## MoMn6Ca4O16 (space group Fmm2, No. 42)
PBE+U results
average volume per atom: 16.0 Å^3/atom

## θ-TaN
PBEsol+SOC results
N(E) within ~0.2 eV of E_F: 0.026 states/eV per atom

## SrSn2Si2 (space group P-3m1)
PBE results
theoretical bandgap: 0.00 eV

## MoCaSr2O6 (space group Fm-3m, No. 225)
HSE06@PBE results
theoretical direct band gap: 3.991 eV
observed: MoCaSr2O6 (P21/c): band gap 2.7 eV (powder, diffuse reflectance)

## MoNbN2 (space group P3m1, No. 156), at 2 GPa
MACE-MPA-0 (machine-learned potential) results
average volume per atom: 12.4 Å^3/atom

## SiTiN2F2 (space group Cmmm, No. 65), fixed SiGeN2F2 cell
PBE+D3(BJ) results
mean nearest-neighbor separation: 1.880 Å
average nearest-neighbor distance at the 6-coordinate Ti site: 1.975 Å

## Zn2SeTe (space group Pmc21)
Stillinger-Weber (force field) results
ΔE vs. P3m1 order: -13.39 meV atom⁻¹

## AuAgSn3 (space group C2)
PBEsol results
enthalpy of formation: -0.07 eV per atom